- TlI in Cmcm, sheet, 2 layers: HSE06@PBE theoretical energy band gap 2.90 eV [experiment: bulk TlI (Cmcm): band gap = 2.8 eV]
- VNbC2 in P-6: LDA theoretical energy band gap 0.00 eV
- Cd3HgCl5Br3 in Cm, sheet, 2 layers: PBEsol+D3(BJ) theoretical energy band gap 2.54 eV
- (11-20) δ-WN surface, 5.7 Å film: PW91 theoretical energy band gap 0.00 eV
- PbI2 in P42/mnm, (001) surface, 9.5 Å film: LDA theoretical energy band gap 2.07 eV [experiment: bulk PbI2 (P-3m1): band gap = 2.55 eV]
- brucite (MgH2O2), ultrathin sheet, 2 layers: PBE+D3(BJ) theoretical energy band gap 3.33 eV
- Ga4 Rb3 Se4 Te4 Tl1 in C222: PBEsol theoretical energy band gap 1.24 eV
- Sn2S3Se in C2/m: r2SCAN+D3(BJ) theoretical energy band gap 1.44 eV
- CuAu-ordered Al0.5Ga0.5As: GW (G0W0 from PBEsol) theoretical energy band gap 1.51 eV
- ordered Mg0.6Zn0.4O in Immm: HSE06 theoretical energy band gap 4.25 eV
- (10-10) NiAs-type MgTe surface, 10.9 Å film: HSE06 theoretical energy band gap 2.10 eV [experiment: bulk MgTe (phase not stated): band gap = 3.49 eV]
- cubic BAs in F-43m: HSE06@PBE theoretical energy band gap 1.86 eV [experiment: band gap = 1.82 eV (cubic (zinc blende), single crystal, 300 K, UV-visible absorption)]
- TiWO5 in Pmn21, (100) surface, 5.7 Å film: revPBE theoretical energy band gap 1.84 eV
- As3 P1 in Cm: LDA theoretical energy band gap 0.00 eV
- (11-20) Ag1 F2 H1 surface in R-3m, 5.5 Å film: HSE06@PBE theoretical energy band gap 4.05 eV
- TiGe3N4O2 in P1: AM05 theoretical energy band gap 2.78 eV